{"formula": "ordered GaTe₀.₅Se₀.₅", "sg": "R3m", "case": "atomically thin sheet, 2 layers thick", "xc": "r²SCAN", "calculated direct band gap [eV]": 1.329, "expt.": "GaTe0.5Se0.5 (alloy, monoclinic, C2/m): band gap 1.8 eV (nanostructure, photoluminescence)"}
{"formula": "tetragonal ZrO₂", "case": "(100) surface, film thickness 3.6 Å", "xc": "HSE06@PBE", "calculated direct band gap [eV]": 5.548, "expt.": "ZrO2 (tetragonal, P42/nmc): smallest direct gap 5.87 eV (film, nanostructure, 5 nm layers in Al2O3 nanolaminate, Al2O3 absorption subtracted, optical transmission and reflection)"}
{"formula": "ordered SnSe₀.₂₅S₁.₇₅", "sg": "P3m1", "case": "atomically thin sheet, 1 layer thick", "xc": "PBE+D3(BJ)", "calculated direct band gap [eV]": 1.394}
{"formula": "monoclinic GaInO₃", "case": "(100) surface, film thickness 19.0 Å", "xc": "HSE06@PBE", "remark": "doubtful: differences from other cells or methods may come from unequal k-meshes, smearings or other settings", "calculated direct band gap [eV]": 3.362, "expt.": "bulk GaInO3 (β-Ga2O3 type, C2/m): band gap 3.3 eV (approximate)"}
{"formula": "InAlN2", "sg": "I-42d", "xc": "GGA-PBEsol", "calculated direct band gap [eV]": 1.367, "expt.": "Al0.5In0.5N (alloy, wurtzite, P63mc): optical gap 2.56 eV (film, sputtered on sapphire, degenerate n-type 10^20-10^21 cm-3, Burstein-Moss shifted)"}
{"formula": "Be₄CdS₃Se₂", "sg": "R3m", "case": "(112̄0) surface, film thickness 3.6 Å", "xc": "HSE06", "calculated direct band gap [eV]": 4.252}
{"formula": "akimotoite (MgSiO3)", "sg": "R-3", "xc": "GGA-PBE", "calculated direct band gap [eV]": 5.937, "expt.": "MgSiO3 (enstatite, Pbca): band gap 8.8 eV (300 K, normal-incidence specular reflectance)"}
{"formula": "Sb₂Te₃", "sg": "Pnma", "xc": "HSEsol", "calculated direct band gap [eV]": 0.744}
{"formula": "β-Si₃N₄", "sg": "P6₃/m", "xc": "HSE06@PBE", "calculated direct band gap [eV]": 6.033, "expt.": "Si3N4 (cubic spinel, Fd-3m): band gap 4.8 eV (powder, soft X-ray absorption and emission spectroscopy)"}
{"formula": "ordered In₀.₂Ga₀.₈P", "sg": "Imm2", "case": "(100) surface, film thickness 7.9 Å", "xc": "GGA-PBE", "calculated direct band gap [eV]": 1.322}
{"formula": "theta-Al2O3", "sg": "C2/m", "case": "(100) surface, 5.8 Å film", "xc": "HSE06", "calculated direct band gap [eV]": 5.900, "expt.": "bulk Al2O3 (α, R-3c): band gap 8.8 eV (300 K)"}
{"formula": "ZrSSe", "sg": "C2/m", "case": "atomically thin sheet, 2 layers thick", "xc": "rev-vdW-DF2", "calculated direct band gap [eV]": 0.667}
{"formula": "InAl₂N₃", "sg": "P3̄m1", "xc": "GGA-PBE", "calculated direct band gap [eV]": 2.687}
{"formula": "WMoSe4", "sg": "Pmma", "case": "sheet, 2 layers", "xc": "HSE06@PBE", "calculated direct band gap [eV]": 1.757, "expt.": "bulk WMoSe4 (alloy, P63/mmc): smallest direct gap 1.6 eV (80 K, reflectance)"}
{"formula": "Hf₃S₄Se₂", "sg": "Cm", "xc": "PBE0@PBE", "calculated direct band gap [eV]": 2.303}
{"formula": "cotunnite-type BaCl₂", "case": "(010) surface, film thickness 4.7 Å", "xc": "HSE06@PBE", "calculated direct band gap [eV]": 7.143}